Computed values

trigonal MoS₂Se₂Ti (P3m1), uniaxial strain ε = +1.5% along [112̄0]; rVV10; density of states within about 0.2 eV of the Fermi level: 0.331 states/eV per atom; energy relative to the unstrained cell: 1.712 meV/atom; uniaxial stress, positive in tension: 1.871 GPa
trigonal trizinc dinitride (P3̄m1); HSE06 hybrid DFT (remark: doubtful); calculated smallest direct gap: 0.722 eV [experimental value: Zn3N2 (Ia-3): optical gap = 1.28 eV (film, optical transmission)]
orthorhombic FeOPdTe (Pmmn), magnetic configuration: parallel; DFT (PBEsol); calculated band gap: 0.00 eV
tetragonal intermetallic Cr₅Ir (P4/mmm); DFT (PBEsol); magnetic moment: 0.11 μB/atom
orthorhombic Al₃As₃InP (Pmm2), uniaxial [001] strain of -2.4%, laterally clamped; DFT (PBEsol); energy relative to the unstrained cell: 4.379 meV/atom; uniaxial stress, positive in tension: -2.477 GPa
trigonal Cd₃S₆Te₂Zn₅ (P3m1), -1.6% (0001) biaxial strain; HSE06 hybrid DFT; strain normal to the (0001) plane: 1.096 %
orthorhombic zirconium tin telluride ZrSnTe₄ (Cmc2₁), uniaxial strain ε = +0.75% along [010]; B1WC; calculated band gap: 0.89 eV
rhombohedral magnesium tin nitride (R3̄m); B1WC; calculated band gap: 3.26 eV [experimental value: MgSnN2 (alloy, Fm-3m): band gap = 2.3 eV]
tetragonal AgIn₃P₂Se₂ (P4̄m2); DFT (PBEsol); formation energy: -0.28 eV/atom
ScZr2In3 (Cmmm), -3.6% biaxial strain in the (010) plane; MACE-MPA-0 (machine-learned potential); energy relative to the unstrained cell: 25.26 meV/atom; mean in-plane stress, positive in tension: -5.356 GPa
rhombohedral titanium platinum nickel silicide Ti₂PtNiSi₂ (R3m), uniaxial [112̄0] strain of +2.4%, laterally clamped; DFT (PBEsol); onset of strong absorption (10 per μm): 1.449 eV; reflectance at 589 nm: 58.68 %; refractive index at 589 nm: 5.379; extinction coefficient at 589 nm: 3.373; refractive index at 193 nm: 1.619; extinction coefficient at 193 nm: 2.561
rhombohedral sodium trichloride (R3̄m), uniaxial strain ε = +1% along [11̄00]; MS1 (remark: doubtful: the cells may differ in a second way, such as a distortion that only some of them made, so their differences needn't come from the stated change); electron effective mass: 0.74 m_e
CdZn3SiO6 (R3m); SevenNet-l3i5 (machine-learned potential); formation energy: -1.35 eV/atom
orthorhombic C₂N₃Ti₅ (Immm); HSE06 hybrid DFT; density of states within about 0.2 eV of the Fermi level: 0.280 states/eV per atom
tetragonal intermetallic Ti₂InAl (P4/mmm), -1.6% (100) biaxial strain; r2SCAN+SOC; volume: 17.1 Å³/atom
monoclinic magnesium cadmium molybdenum oxide MgCdMo₂O₈ (P2); PET-OMat-S (machine-learned potential); lowest optical phonon at the zone centre (negative if imaginary): 80.92 cm⁻¹
monoclinic intermetallic Pd₅Zn (C2/m); HSE06 hybrid DFT; volume: 14.7 Å³/atom
monoclinic intermetallic Ni₄PdAgIn₆ (P2/m); PET-OMat-S (machine-learned potential); bulk modulus: 92 GPa
orthorhombic titanium molybdenum tantalum telluride TiMo₂TaTe₈ (Pmm2); rev-vdW-DF2; volume: 25.9 Å³/atom
Rb2LiCdF6 (Fm-3m), -0.5% biaxial strain in the (001) plane; optB88-vdW; density of states within about 0.2 eV of the Fermi level: 0.850 states/eV per atom; energy relative to the unstrained cell: 0.522 meV/atom; mean in-plane stress, positive in tension: -0.506 GPa
cubic intermetallic FeCo₂Pb (Fm3̄m); WC (remark: doubtful: it includes the strain energy of another functional's geometry); formation energy: 0.33 eV/atom
HfZr3P4 (P-6m2), P-6m2 order with 15% unlike pairs; DFT (PBEsol); density of states within about 0.4 eV of the Fermi level: 0.290 states/eV per atom; energy relative to the P-3m1 order: -0.220 meV/atom
hexagonal intermetallic MoFe₅ (P6̄2m); DFT (PBEsol); formation energy: 0.05 eV/atom
rhombohedral lithium osmium bromide LiOsBr₆ (R3̄m), pressure: 1 GPa; GAM; largest spin moment on one atom: 1.913 μB
double perovskite La₂LiNbO₆, -1.2% (001) biaxial strain; HSE06 hybrid DFT; lattice constant a: 5.533 Å; lattice constant b: 5.722 Å; lattice constant c: 9.720 Å; density: 6.191 g/cm³; mean distance to the nearest neighbour: 2.070 Å; shortest distance from La to its first shell of neighbours: 2.363 Å [experimental value: La2LiNbO6 (P21/c): a = 5.616, b = 5.767 Å (293 K, neutron powder diffraction, on the paper's own axes)]
tetragonal CuGa₂MnRh₂Ti₂ (P4̄m2); r2SCAN meta-GGA; volume: 13.5 Å³/atom
rhombohedral aluminum gallium oxide AlGa₃O₆ (R3), (0001) biaxial strain, ε∥ = +3%, ε⊥ = 0; HSE06@PBE; calculated smallest direct gap: 4.414 eV [experimental value: Al0.5Ga1.5O3 (alloy, monoclinic beta, C2/m): band gap = 5.15 eV (film, XPS energy loss onset)]
orthorhombic strontium lutetium fluoride SrLuF₅ (Immm), keeping the SrScF₅ lattice; HSE06+BSE (remark: doubtful); binding energy of the lowest direct exciton: 3.431 eV; energy of the lowest bright exciton: 5.261 eV; refractive index at 589 nm with excitons: 1.465
Cs4K2SbP (P-6m2), -1% uniaxial strain along [0001]; r2SCAN meta-GGA; volume: 46.4 Å³/atom
Si3CGe2 (Imm2), at 6 GPa; MS2; calculated band gap: 0.00 eV
rhombohedral rubidium rhodium sulfide RbRhS₂ (R3̄m); WC; bulk modulus: 73 GPa
monoclinic intermetallic FePt₂Pd₆ (C2/m), +4.5% shear deformation between [001] and [010]; PBEsol+SOC; magnetic moment: 0.54 μB/atom